DFT results

rhombohedral MnNiSe2 (R3m) / rev-vdW-DF2 / volume: 19.6 Å3/atom
Pt3Ni3As2 (P-4m2) / DFT (LDA) / density of electronic states g(E) within roughly 0.2 eV on either side of the Fermi level: 1.017 states/eV per atom
orthorhombic EuAuCd (Pnma) / PBE+U / largest on-site spin moment: 6.750 μB
rhombohedral ordered In0.4Ga0.6P (R3m), at 6 GPa / DFT-PBEsol (remark: without LO-TO splitting) / highest Γ-point phonon frequency: 405 cm⁻¹
cubic PtInAl (F-43m) / DFT (LDA) / volume: 19.2 Å3/atom
tetragonal ordered BeTe0.5S0.5 (P-4m2) / DFT-PBE / volume: 18.4 Å3/atom
orthorhombic HfGe3O8 (Cmmm) / DFT-r2SCAN / directionally averaged hole effective mass (harmonic mean): 1.587 m0
Sn3Ge5 (P3m1) / DFT-PBEsol / volume: 27.1 Å3/atom
tetragonal ordered PbSe0.5Te0.5 (P4/mmm) / DFT-PBEsol / volume: 30.9 Å3/atom
orthorhombic ordered Mg0.25Zn0.75O (Pmm2), +0.8% uniaxial strain along [100] / DFT-r2SCAN / elastic strain energy: 0.245 meV/atom / tension-positive uniaxial stress: 0.902 GPa
HfMo3N4 (P2/m) / DFT-PBEsol (remark: doubtful: it includes the strain energy of another functional's geometry) / E_f: -0.87 eV per atom
NbWS4 (P-3m1) / PBE+D3(BJ) (remark: doubtful) / density of electronic states g(E) within roughly 0.4 eV on either side of the Fermi level: 0.350 states/eV per atom
monoclinic ordered W0.25Mo0.75O3 (Pm), -1.2% biaxial strain in the (001) plane / r2SCAN+rVV10 (remark: without LO-TO splitting) / highest Γ-point phonon frequency: 1066 cm⁻¹
monoclinic CoPt2Ni3 (Cm), +1.6% biaxial strain in the (100) plane / MACE-MPA-0 (machine-learned potential) / elastic strain energy: 4.776 meV/atom / ⟨σ∥⟩ (tension positive): 3.594 GPa
BaTi2HfO6 (R32) / MACE-MPA-0 (machine-learned potential) / volume: 12.4 Å3/atom
silver / DFT-PBE / K0: 89 GPa [experiment: bulk modulus = 103.6 GPa (single crystal, from (C11+2C12)/3, ultrasonic)]
delta-titanium hydride (Fm-3m) / DFT-PBEsol / volumetric mass density: 3.953 g/cm3 / mean distance to the closest neighbouring atom: 1.895 angstrom / a-axis length: 4.376 angstrom / mean bond length between the Ti site and its 8 nearest neighbours: 1.895 angstrom [experiment: density = 3.75 g/cm³ (fcc), a = 4.454 Å (high-temperature form, above 37 C)]
wurtzite InN (P63mc), +0.5% biaxial strain in the (0001) plane / GFN1-xTB (tight binding) / elastic strain energy: 0.365 meV/atom / ⟨σ∥⟩ (tension positive): 0.671 GPa
trigonal TaMo2 (P-3m1) / MACE-MPA-0 (machine-learned potential) / elastic stiffness c44: 132.7 GPa / Poisson's ratio from the Hill-averaged bulk and shear moduli: 0.349 / isotropic aggregate VP: 5.843 km s⁻¹ / transverse elastic wave velocity in the polycrystal: 2.815 km s⁻¹ / Debye temperature derived from elastic moduli: 370.5 K
trigonal ordered HgSe0.75Te0.25 (P3m1) / DFT-HSE06 / calculated energy band gap: 0.00 eV
RbNaF2 (R-3m) / HSE06@PBE / calculated min. direct gap: 7.677 eV
rhombohedral Bi2RuScO6 (R3) / DFT-PBEsol / volume: 12.7 Å3/atom
trigonal Ti3O (P312) / DFT-PBEsol / volume: 13.2 Å3/atom [experiment: Ti3O (P-31c): volume = 13.72 Å³/atom (diffraction)]
hafnium diselenide, 2D sheet, +0.5% biaxial strain in its plane / DFT-PBE / electron affinity: 5.56 eV
zinc-blende mercury selenide, +0.75% biaxial strain in the (001) plane / DFT (LDA) / volume: 27.9 Å3/atom [experiment: unstrained HgSe (F-43m): volume = 27.98 Å³/atom (diffraction)]
hexagonal Cs6AuCuO2 (P-6m2) / DFT-PBEsol / a-axis length: 7.735 angstrom / volumetric mass density: 5.016 g/cm3 / mean distance to the closest neighbouring atom: 2.981 angstrom / shortest Cs–X distance (X in the first shell): 2.759 angstrom / distance from cesium to the furthest atom in its first coordination sphere: 2.759 angstrom
cubic Pd2AgCu (Fm-3m) / PET-OMat-S (machine-learned potential) / G_Hill: 25.17 GPa / E_VRH: 71.02 GPa / elastic stiffness c11: 137.2 GPa / elastic stiffness c12: 129.7 GPa / elastic stiffness c44: 67.01 GPa / Poisson's ratio from the Hill-averaged bulk and shear moduli: 0.410
cubic cesium lead fluoride (Pm-3m), +1% uniaxial strain along [001] / CHGNet 0.3.0+D3(BJ) (machine-learned potential) / elastic strain energy: 0.525 meV/atom / tension-positive uniaxial stress: 0.711 GPa
TaIrSi2 (Pmn21) / DFT-PBE / a-axis length: 4.126 angstrom / unit cell dimension b: 5.602 angstrom / c-axis lattice parameter: 5.029 angstrom / volumetric mass density: 12.27 g/cm3 / mean distance to the closest neighbouring atom: 2.543 angstrom / shortest Si–X distance (X in the first shell): 2.520 angstrom
cubic ZrO2 (Fm-3m) / DFT-PBEsol / ε(0): 40.3 [experiment: static permittivity = 29.3 (cubic)]
monoclinic ordered Hg0.125Zn0.875Se0.5S0.5 (Pm), +1% biaxial strain in the (001) plane / DFT-PBE / me*: 0.11 m0
monoclinic ordered Zr0.25Ti0.75O2 (P2/m), -3% biaxial strain in the (010) plane / DFT-r2SCAN / a-axis length: 4.514 angstrom / unit cell dimension b: 3.111 angstrom / c-axis lattice parameter: 9.049 angstrom / volumetric mass density: 4.742 g/cm3 / mean distance to the closest neighbouring atom: 1.926 angstrom / shortest O–X distance (X in the first shell): 1.899 angstrom